DFT results

PBEsol+DMFT at 600 K with a fixed double counting, paramagnetic run on PdV4S8 in I-4m2, #119, double counting: fixed, kelvin: 600 finished: Eg (DMFT, paramagnetic) = 0.0 eV, effective mass enhancement from dynamical mean-field theory = 1.9, linear specific-heat coefficient γ (DMFT, per f.u.) = 75.3 mJ/(mol K²), largest screened local moment along one axis from paramagnetic DMFT = 0.9 μ_B, largest unscreened (instantaneous) local moment along one axis within DMFT = 1.99 μ_B
the RPA on formation and cohesion (on PBEsol's orbitals) run on orthorhombic PtSi finished: energy of formation from the elements within the RPA = -0.64 eV/atom [observed: formation enthalpy -120 kJ/mol (298.15 K)]
r2SCAN meta-GGA run on ZrH in R-3 finished: net magnetization = 0.00 Bohr magnetons per atom
r2SCAN meta-GGA run on Ni2SnTe in P-6m2, #187 finished: ΔHf = -0.22 eV/atom